First-principles data

Task: estimate the PBEsol result for ε-zirconium dihydride (space group I4/mmm) (at 15 GPa).
Answer: average DOS within approximately ±0.2 eV of the Fermi level 0.154 states/eV per atom, average v$_F$ 5.295 10⁵ m/s, second-order elastic constant C$_{11}$ 335.0 GPa, second-order elastic constant C$_{12}$ 141.6 GPa, second-order elastic constant C$_{13}$ 162.2 GPa and second-order elastic constant C$_{33}$ 204.4 GPa

Q: What does PET-OMAD-S (machine-learned potential) give for Zr$_2$NbB$_6$ (space group R-3m)?
A: The E$_f$ is -1.00 eV atom⁻¹.

Task: estimate the PET-OMat-S (machine-learned potential) result for rock-salt magnesium sulfide (space group Fm-3m).
Answer: volume 17.8 Å3/atom
Experimentally, it has a volume of 17.61 Å³/atom (diffraction).

Q: What does PBEsol give for A-lanthana (at 4 GPa)?
A: The a-axis lattice constant is 3.889 angstrom, the c-axis length is 5.918 angstrom, the mass density is 6.980 g/cm3, the average nearest-neighbor distance is 2.402 angstrom, the minimum distance from La to its nearest neighbors is 2.337 angstrom and the maximum distance from La to its first-shell neighbors is 2.665 angstrom.
As measured, La2O3 (La2O3 type, P-3m1) at ambient pressure has a = 3.95, c = 6.15 Å. As measured, La2O3 (P-3m1) at ambient pressure has a density of 6.51 g/cm³ (theoretical full density).

Q: What does MS2 give for NbAs (niobium arsenide) (space group P-6m2)?
A: The average DOS within approximately ±0.2 eV of the Fermi level is 0.188 states/eV per atom and the average v$_F$ is 3.416 10⁵ m/s.

Task: estimate the PBEsol result for Nb2TiC3 (space group P-3m1) (remark: without LO-TO splitting).
Answer: highest Γ-point phonon frequency 643 1/cm

Task: estimate the PBE result for tetragonal PTO (space group P4mm) (at 5 GPa).
Answer: calculated minimum direct energy gap 2.126 eV

Q: What does vdW-DF2 give for inverse perovskite Ti$_3$InC?
A: The volume is 16.3 Å3/atom.